Computed values

Experimentally, MnNaSb (P4/nmm) has an ordered moment of 4.08 μB (PbFCl type, for Mn, extrapolated to 0 K). DFT (LDA) predicts that MnNaSb (P4/nmm) (remark: not the ground state) has a density of states within about 0.2 eV of the Fermi level of 0.736 states/eV per atom, a spin polarisation near the Fermi level of -21.45 % and a largest spin moment on one atom of 3.544 μB.
In experiments on bulk Si (crystalline, Fd-3m), the band gap is 1.1 eV. rSCAN predicts that a (111)-oriented surface of diamond cubic Si (H-passivated thin film, t = 6.3 Å) has a calculated band gap of 1.65 eV.
PW91 gives a (001) film of TiSi (thickness: approx. 10 Å) a density of states within about 0.2 eV of the Fermi level of 0.846 states/eV per atom.
As measured, Fe2MoB4 (Immm) has a volume of 8.47 Å³/atom (diffraction). CHGNet 0.3.0 (machine-learned potential) predicts that Fe2MoB4 (Immm) has a volume of 8.3 Å³/atom.
Measurements on HfO2 (phase not stated) find a band gap of 5.78 eV. GW (G0W0@PBEsol) gives HfO2 (P42/nmc) a calculated band gap of 6.13 eV.
DFT (LDA) gives a (10-10)-oriented surface of α-Sc (11.5 Å thick film) (remark: doubtful: it includes the strain energy of another functional's geometry) a surface energy of 1.33 J/m2.
r²SCAN+D3(BJ) predicts that a substitutional P dopant in gray Se (1/27 substitution) has a lattice constant a of 4.253 Å, a lattice constant c of 5.012 Å, a mean distance from the doped site to its 2 nearest neighbours of 2.277 Å and a change in volume per atom of -3.616 %.
PBE+D3(BJ) gives a sheet of TaSSe (P21/m) (1 ML) a mean distance to the nearest neighbour of 2.501 Å, a height between the outermost atoms of 3.376 Å, a lattice constant a of 3.405 Å and a lattice constant b of 5.882 Å.
MACE-MPA-0 (machine-learned potential) predicts that the (111) surface of Ag3Pd (Pm-3m) (9.4 Å film) has a surface energy of 0.84 J/m2.
PET-OMat-S (machine-learned potential) predicts that NiPtGe2 (Pmc21) has a volume of 15.2 Å³/atom.
LDA+U predicts that a (110)-oriented surface of β-V2Zn2O7 (C2/m) (15.1 Å thick film) (remark: doubtful: it includes the strain energy of another functional's geometry) has a surface energy of 0.81 J/m2.
HSE06@PBE predicts that NbTaLi2O6 (R3) has a calculated band gap of 5.44 eV.
DFT-r2SCAN gives MnNbGe (P-62m) a net magnetic moment of 0.94 μB/atom.
PBE+D3(BJ) predicts that a neutral Se-on-S antisite defect in Mo4SSe4Te3 (P3m1) (48-site supercell, all Δμ = 0 relative to the elemental phases) has a formation energy of 0.38 eV.
HSE06@PBE gives a (010)-oriented surface of AlGaN2 (Pmc21) (11.0 Å thick film) an electron affinity of 3.28 eV.
DFT (LDA) gives SnPb3O4 (Pm) a volume of 17.8 Å³/atom.
DFT-r2SCAN gives a substitutional Cl impurity at the S site (next to 4 Mo) in Mo6SbS8 (R-3) (12.5% Cl-doped) (remark: doubtful: the average over energy may be far from the value at the Fermi level itself, and can even change the other way) a density of states within about 0.4 eV of the Fermi level of 0.129 states/eV per atom.
DFT-PBEsol predicts that a (100)-oriented surface of CoFe3 (Pmma) (4.0 Å thick film) has a work function of 4.83 eV.
PET-OMat-S (machine-learned potential) gives the neutral Li self-interstitial in RhLi4H4 (I4/m) (36-site supercell, all Δμ = 0 relative to the elemental phases) a formation energy of 1.66 eV.
DFT-r2SCAN gives a (001)-oriented surface of Au2Mn (I4/mmm) (13.0 Å thick film) a density of states within about 0.2 eV of the Fermi level of 0.381 states/eV per atom, a spin polarisation near the Fermi level of -24.76 % and a largest spin moment on one atom of 4.200 μB.
DFT-PBE predicts that the (100) surface of MgNi2AgGe2 (Pmn21) (4.0 Å film) has a work function of 4.11 eV.
DFT-r2SCAN predicts that a (110)-oriented surface of InYN2 (P4/mmm) (7.2 Å thick film) has a surface energy of 0.99 J/m2.
PET-OMat-S (machine-learned potential) gives a (11-20)-oriented surface of AlScN2 (P3m1) (6.7 Å thick film) a surface energy of 1.40 J/m2.
DFT-PBE predicts that a (010)-oriented surface of AlGa2As3 (Imm2) (6.1 Å thick film) has a mean distance to the nearest neighbour of 2.482 Å, a distance between the film's outermost nuclei of 4.515 Å and a shortest distance between two atoms of 2.469 Å.
Experimentally, undoped AlAs (F-43m) has a band gap of 2.16 eV (298 K). BLYP gives a substitutional Hg impurity at the Al site in zinc-blende AlAs (1/27 substitution) a calculated widest gap near the Fermi level of 1.621 eV and a calculated gap between filled and empty levels of 0.000 eV.
PBE+D3(BJ) gives a sheet of ReMoS3Se (Pm) (2 ML) a density of states within about 0.2 eV of the Fermi level of 0.472 states/eV per atom.
HSE06+D3(BJ)-ATM predicts that a neutral Al-on-Y antisite defect in YAP (AlYO3) (40 atoms/cell) has a calculated widest gap near the Fermi level of 6.827 eV and a calculated gap between filled and empty levels of 6.827 eV.
PET-OMAD-S (machine-learned potential) predicts that Ta12SnGeSi2 (Fm-3) has a volume of 16.9 Å³/atom.
PET-OMAD-S (machine-learned potential) predicts that a neutral Au monovacancy (site 2 of 3) in Sn3Au3CuAg (Pm) (32-site supercell, all Δμ = 0 relative to the elemental phases) has a formation energy of 0.56 eV.
DFT-r2SCAN predicts that a (0001)-oriented surface of Al2Ni9Ge (P-3m1) (12.2 Å thick film) (remark: doubtful: it includes the strain energy of another functional's geometry) has a surface energy of 2.17 J/m2.
Experiment gives undoped MgSiO3 (enstatite, Pbca) a band gap of 8.8 eV (300 K, normal-incidence specular reflectance). DFT-PBE gives a substitutional Cu impurity at the Mg site in MgSiO3 (C2/m) (1/6 substitution) a calculated widest gap near the Fermi level of 2.262 eV and a calculated gap between filled and empty levels of 1.026 eV.
DFT-r2SCAN predicts that ZnCd2MgS2O2 (Amm2) (remark: doubtful: it includes the strain energy of another functional's geometry) has a formation energy of -1.35 eV/atom.